{"compound": "HfGeO4", "space_group": "P-421m", "method": "HISS", "calculated smallest direct gap [eV]": 5.625, "hole mass (harmonic mean over directions) [m_e]": 1.817}
{"compound": "AgHSe", "space_group": "Aem2", "system": "+3% biaxial strain in the (100) plane", "method": "optB88-vdW", "calculated band gap [eV]": 1.4}
{"compound": "L1₁-ordered PtCu", "system": "ε_biax = +4.5% in the (11-20) plane, all other strains zero", "method": "MEAM (force field)", "energy relative to the unstrained cell [meV/atom]": 62.34, "mean in-plane stress, positive in tension [GPa]": 14.16}
{"compound": "InAl3N2P2", "space_group": "P3m1", "method": "HISS", "remark": "without LO-TO splitting", "top optical phonon [cm⁻¹]": 747}
{"compound": "BaCu2O2", "space_group": "I41/amd, No. 141", "method": "r2SCAN", "lattice constant a [Å]": 5.730, "lattice constant c [Å]": 10.03, "density [g/cm³]": 5.977, "mean distance to the nearest neighbour [Å]": 1.987, "expt.": "a = 5.722, c = 10.064 Å (diffraction)"}
{"compound": "Ta2Cu2Si2AsP", "space_group": "P4mm", "method": "PBEsol", "density of states within about 0.2 eV of the Fermi level [states/eV per atom]": 0.370, "shear modulus (Hill average) [GPa]": 61.19, "Young's modulus (Hill average) [GPa]": 163.8, "elastic constant C11 [GPa]": 295.4, "elastic constant C12 [GPa]": 138.7, "elastic constant C13 [GPa]": 116.7}
{"compound": "Sc3Te", "space_group": "Cmcm", "method": "r2SCAN", "elastic Debye temperature [K]": 331.2}
{"compound": "ordered Zr0.5Hf0.5S1.5Te0.5", "space_group": "P3m1, No. 156", "system": "(0001) biaxial strain, ε = -1%", "method": "rSCAN", "density of states within about 0.2 eV of the Fermi level [states/eV per atom]": 0.236}
{"compound": "Cs2PdSe2", "space_group": "Immm, No. 71", "method": "PBEsol", "remark": "doubtful", "mean electron mass [electron masses]": 0.95}
{"compound": "Fr2KYCl6", "space_group": "Fm-3m, No. 225", "method": "MS1", "mean electron mass [electron masses]": 0.41}
{"compound": "NiCuAl", "space_group": "Cmcm, No. 63", "method": "AM05", "density of states within about 0.2 eV of the Fermi level [states/eV per atom]": 0.288}
{"compound": "CaMnCr4Se8", "space_group": "F-43m, No. 216", "method": "WC", "calculated band gap [eV]": 0.6}
{"compound": "ordered VCoSi0.5Ge0.5", "space_group": "P-4m2, No. 115", "method": "HSE06", "volume [Å³ per atom]": 13}
{"compound": "ordered Cs0.2Rb0.2Li0.6Br", "space_group": "Cm, No. 8", "method": "PET-OMat-S+D3(BJ) (machine-learned potential)", "bulk modulus [GPa]": 18}
{"compound": "ScY3Ag2", "space_group": "P4/mmm, No. 123", "system": "cell parameters taken from LaY3Ag2", "method": "PBEsol", "resistivity at 300 K [μΩ cm]": 47}
{"compound": "ZrSn2Se6", "space_group": "P-3m1, No. 164", "method": "rVV10", "remark": "doubtful: the gap is so narrow that the bands may be inverted", "hole mass (harmonic mean over directions) [m_e]": 0.478}
{"compound": "PdLiIn2", "space_group": "Fm-3m", "method": "r2SCAN", "density [g/cm³]": 8.091, "mean distance to the nearest neighbour [Å]": 2.838, "lattice constant a [Å]": 6.554, "mean distance from the Li site to its 8 nearest neighbours [Å]": 2.838}
{"compound": "Pb3SnSeTe3", "space_group": "P4/mmm, No. 123", "system": "(001) biaxial strain, ε = +3%", "method": "PET-OMat-S (machine-learned potential)", "volume [Å³ per atom]": 35}
{"compound": "KZnP", "space_group": "P63/mmc, No. 194", "method": "r2SCAN", "lattice thermal conductivity along the c axis at 300 K [W/(m K)]": 2.761}
{"compound": "SnGe2", "space_group": "Imm2, No. 44", "method": "HSE06", "volume [Å³ per atom]": 27}
{"compound": "ordered In0.75Ga0.25S", "space_group": "Pm, No. 6", "method": "PET-OMAD-S (machine-learned potential)", "shear modulus (Hill average) [GPa]": 19.32, "Young's modulus (Hill average) [GPa]": 47.74, "highest zone-centre vibration of the computed cell [cm⁻¹]": 335.1, "energy of mixing from InS and GaS in the Pnnm structure [meV/atom]": 10.46, "Poisson's ratio (Hill average)": 0.235, "longitudinal speed of sound in a polycrystal [km/s]": 3.328}
{"compound": "Ba2ZrTaO6", "space_group": "Fm-3m, No. 225", "method": "PBEsol", "volume [Å³ per atom]": 14}
{"compound": "indium monotelluride-II", "system": "ε_biax = +2.4% in the (111) plane, all other strains zero", "method": "HSE06", "remark": "without LO-TO splitting", "top optical phonon [cm⁻¹]": 67}
{"compound": "LiCaAs", "space_group": "P63/mmc, No. 194", "system": "cell parameters taken from LiSrAs", "method": "r2SCAN", "mean distance to the nearest neighbour [Å]": 2.824, "mean distance from the Ca site to its 12 nearest neighbours [Å]": 3.299}
{"compound": "ordered CrS1.5Se0.5", "space_group": "P3m1, No. 156", "system": "external pressure of 6 GPa", "method": "r2SCANh", "calculated band gap [eV]": 0.5}
{"compound": "Sr8RuPt3", "space_group": "Pm-3m, No. 221", "method": "HSE06", "calculated band gap [eV]": 0.0}
{"compound": "BeZn4STe4", "space_group": "I-4, No. 82", "method": "r2SCAN", "static permittivity": 10}
{"compound": "orthorhombic calcium metagermanate perovskite", "system": "+1% strain applied along the [001] axis", "method": "HSE06", "calculated band gap [eV]": 3.9}
{"compound": "Ti4CuGa", "space_group": "I422, No. 97", "method": "r2SCAN", "density [g/cm³]": 5.639, "mean distance to the nearest neighbour [Å]": 2.582, "lattice constant a [Å]": 6.356, "lattice constant c [Å]": 4.733, "mean distance from the Ti site to its 15 nearest neighbours [Å]": 3.018}
{"compound": "MgScTi", "space_group": "P3m1, No. 156", "method": "r2SCAN", "remark": "without LO-TO splitting", "top optical phonon [cm⁻¹]": 251}
{"compound": "SrYAgSe3", "space_group": "Cmcm", "method": "DD-r2SCANH", "calculated band gap [eV]": 2.6}
{"compound": "quaternary Heusler MnCoNiSn", "space_group": "F-43m", "system": "-1% biaxial strain in the (001) plane", "method": "r2SCAN", "density [g/cm³]": 8.864, "mean distance to the nearest neighbour [Å]": 2.607, "shortest distance from Mn to its first shell of neighbours [Å]": 2.607, "longest distance from Mn to its first shell of neighbours [Å]": 2.607, "strain normal to the (001) plane [%]": 1.201}